Calculated properties

According to BLYP, Ba2NiWO6 [Fm-3m] has a lattice constant a of 8.242 Å. Experiment gives it a = 8.064 Å (diffraction).
According to r²SCAN, inverse spinel nickel ferrite [Imma, #74] (remark: in the model cell's axes, which needn't be the real crystal's) has an elastic constant C11 of 315 GPa, an elastic constant C12 of 133 GPa, an elastic constant C13 of 148 GPa, an elastic constant C33 of 272 GPa, an elastic constant C44 of 79.8 GPa and an elastic constant C66 of 64.1 GPa.